Compound	Space group	Case	Functional	Remark	Result	experiment
MgBe4S5	I-4	compare: mixture	LDA	-	theoretical band gap in LDA 2.99 eV	-
Cu2Mn2SiTe5	C2	-	r²SCAN	-	volume 28 Å³ per atom	-
CaCdO2	Cmmm	-	HSE06	-	volume 13 Å³ per atom	-
Cs2TlTaS4	I-42m	-	HSE06	-	theoretical least direct gap 3.73 eV	-
Sr2BiAlO6	C2/m	-	r²SCAN	-	density 6.72 g/cm³; cohesive energy 5.13 eV/atom	-
BaLu2ZnO5	Immm	-	HSE06	-	magnetic moment 0.0 μB per atom	-
Mn2NiPd7	Cmmm	-	PBE	-	formation energy -0.2 eV per atom	-
Ba2Pd	P-3m1	-	r2SCAN+rVV10	-	formation energy -0.4 eV per atom	-
CrB-type ZrPt	-	ISPIN = 1	r²SCAN	-	volume 19 Å³ per atom	ZrPt (Pm-3m): volume 18.13 Å³/atom (diffraction)
NaFeCrO4	Pc	-	r2SCAN+U	-	magnetic moment 0.0 μB per atom	-
barium pernitride	C2/c	-	r²SCAN	-	theoretical band gap 0.0 eV	-
ScPd2Ge	Pnma	-	r²SCAN	-	formation energy -0.8 eV per atom	-
U2BiH2	I4/mmm	-	PBE	-	formation energy -0.2 eV per atom	-
NiCoAlO4	P4_122	-	r2SCAN+U	-	magnetic moment 0.0 μB per atom	-
α-hafnium	-	(10-11)-oriented surface	PBE	-	surface energy 1.8 J/m²	-
RhPSe	P2_13	-	r²SCAN	-	electronic permittivity 17.46; lowest optical vibration at Γ 146 cm⁻¹; highest vibration at Γ, with the longitudinal shift 408 cm⁻¹	-
LaCoRuSi2	I-4m2	-	r²SCAN	-	bulk modulus 124 GPa	-
Li2PbF6	P42/mnm	-	HSEsol	-	theoretical band gap 5.7 eV	-
K2BaMnS4	I-42m	-	PBE	-	density 2.95 g/cm³; cohesive energy 3.58 eV/atom	-
Mn2PtAl2	Cmmm	-	r2SCAN+rVV10	-	volume 14 Å³ per atom	-
RuRh2Zn5	Pnma	-	r2SCAN+rVV10	-	density 9.91 g/cm³; energy above competing phases 83 meV/atom; cohesive energy 3.61 eV/atom; states at Fermi level 0.41 per eV per atom	-
Li5La2Ni2N4	I4/mmm	-	r²SCAN	the magnetic order is undecided	magnetic moment 0.1 μB per atom	-
LuOCl	P213	-	r²SCAN	-	magnetic moment 0.0 μB per atom	-
LaFe2Si2	I4/mmm	-	r²SCAN	-	density 5.94 g/cm³; cohesive energy 5.00 eV/atom; states at Fermi level 0.53 per eV per atom	-
Cu2Cd3Ni2O8	C2/m	-	r²SCAN	-	density 6.87 g/cm³; energy above competing phases 100 meV/atom; cohesive energy 3.84 eV/atom	-
NaI·2H2O	P-1	-	r2SCAN+rVV10	-	density 2.61 g/cm³; energy above competing phases -6 meV/atom; cohesive energy 3.38 eV/atom	density 2.448 g/cm³ (given as specific gravity)
hafnium monoboride	Cmcm	-	PBE	-	bulk modulus 196 GPa	-
SrAcCuSe3	Cmcm	-	HSE06	-	theoretical band gap 2.3 eV	-
RbFeZnP2	Cccm	-	r²SCAN	-	largest atomic moment 2.90 μB; magnetisation 0.00 T; lead of parallel spins over the best other order -414.8 meV per magnetic atom	-
LiGeBO4	I-4	-	r²SCAN	-	volume 10 Å³ per atom	volume 9.99 Å³/atom (diffraction)
spinel mercury chromium sulfide	-	-	r²SCAN	-	formation energy -0.9 eV per atom	-
Fe3CrO6	Pc	transition: Néel	PBE force theorem, mean field	-	mean-field Néel temperature by the force theorem 1540 K	-